1. AuIrS2 (R-3m): optB88-vdW (remark: without LO-TO splitting) top optical phonon 438 cm⁻¹
2. Hf3Mo (Immm): DFT (r2SCAN) (remark: without LO-TO splitting) top optical phonon 200 cm⁻¹
3. BaAg2Se2 (P-3m1): vdW-DF2 (remark: without LO-TO splitting) top optical phonon 136 cm⁻¹
4. YAsTe (P4/nmm), at 4.5 GPa: DFT (r2SCAN) (remark: without LO-TO splitting) top optical phonon 205 cm⁻¹
5. FeHfF6 (R-3m): PET-OMat-S (machine-learned potential) (remark: without LO-TO splitting) top optical phonon 635 cm⁻¹
6. NbCoSi (P4/nmm): MACE-MPA-0 (machine-learned potential) (remark: without LO-TO splitting) top optical phonon 352 cm⁻¹
7. L12 TiPd3: SevenNet-l3i5 (machine-learned potential) (remark: without LO-TO splitting) top optical phonon 213 cm⁻¹
8. wurtzite gallium nitride (P6_3mc), (10-10)-plane biaxial strain: -2%: DFT-PBEsol (remark: without LO-TO splitting) top optical phonon 708 cm⁻¹ [measured: unstrained GaN (P63mc): highest zone-centre phonon = 692 cm⁻¹ (300 K, inelastic x-ray scattering)]
9. A15 V3Au (Pm-3n): DFT (r2SCAN) (remark: without LO-TO splitting) top optical phonon 240 cm⁻¹
10. LaAsO3 (R3m): DFT (LDA) (remark: without LO-TO splitting) top optical phonon 741 cm⁻¹
11. MgZrRh (P4/nmm): DFT-PBEsol (remark: without LO-TO splitting) top optical phonon 301 cm⁻¹
12. monoclinic fergusonite lutetium niobate, (001)-plane biaxial strain: +2%: PBEsol0+SOC (remark: without LO-TO splitting) top optical phonon 829 cm⁻¹
13. Cu2HgGeS2Te2 (C2), (010)-plane biaxial strain: +2%, cell clamped out of plane: DFT-PBEsol (remark: without LO-TO splitting) top optical phonon 306 cm⁻¹
14. Na2AgCl3 (Immm), (001)-plane biaxial strain: -1%: PBE0 (remark: without LO-TO splitting) top optical phonon 193 cm⁻¹
15. Li2CrOBr5 (Cm): revPBE0 (remark: doubtful: it relaxed to a cell whose proportions differ from the given one's by over 8%; without LO-TO splitting) top optical phonon 1141 cm⁻¹
16. Al2N (R-3m): rVV10 (remark: without LO-TO splitting) top optical phonon 569 cm⁻¹